First-principles data

crystal; space group; system; method; remark; volume [Å³/atom]; experiment
Sc2PdZn; Fm-3m; -; WC; -; 17.8; -
phosphorus (P); Immm; under 4 GPa; vdW-DF-cx; -; 14.2; P (Cmce) at ambient pressure: volume = 19.03 Å³/atom (293 K, diffraction)
In2AlP3; C2/m; (001) plane strained biaxially by +1.5%; PET-OMAD-S (machine-learned potential); -; 19.6; -
InSnS; R-3m; -; rev-vdW-DF2; -; 30.0; -
SrPt2SiGe; I4mm; -; HSE06; -; 19.2; -
WCo3Si4; R3; -; r2SCAN; -; 11.8; -
dizirconium carbide (Zr2C); Pnma; -; GAM; -; 17.1; -
Ta2HfGe3C6; P3m1; -; HISS; -; 13.2; -
Hg2Cd4S3Se3; P3m1; under 3 GPa; PBEsol; -; 25.4; -
Sc2Si4O11; P-1; -; MACE-MPA-0+D3(BJ) (machine-learned potential); -; 14.5; -
ordered Sn0.75Ge0.25O2; Pmmm; (010) plane strained biaxially by -1%; r2SCAN; -; 11.3; -
ordered InAs0.2Sb0.8; R3m; -; PBEsol; -; 33.2; -
CaAu4Hg2; I4/mmm; -; r2SCAN; -; 21.0; -
Sr2Ge3Se8; C2/m; under 1 GPa; LDA; -; 25.3; -
scandium sesquisulfide (Sc2S3); Fddd; -; HSE06; -; 21.3; -
Co4Ni3Pd; P2/m; -; EAM (force field); -; 11.6; -
La2Sc4Sb2S; Cm; -; r2SCAN; -; 26.4; -
AlNbCN; P4/mmm; -; PET-OMat-S (machine-learned potential); -; 10.4; -
ScV2Ga4; I4/mmm; under 8 GPa; PBEsol; -; 14.3; -
Ta7Mo; I4/mmm; (001) plane strained biaxially by +1.5%; r2SCAN; -; 18.0; -
BaBiF6; R-3m; -; r2SCAN; -; 16.2; -
Ca2Au4GaGe3; P-4m2; +0.5% uniaxial strain parallel to [001]; PET-OMat-S (machine-learned potential); -; 21.1; -
YbPdAs; P-62m; under 4 GPa; PBEsol; doubtful: the pseudopotential, basis or grid may have caused an error; 17.6; -
Na5CuAs2; R-3m; -; MACE-MPA-0 (machine-learned potential); -; 22.8; -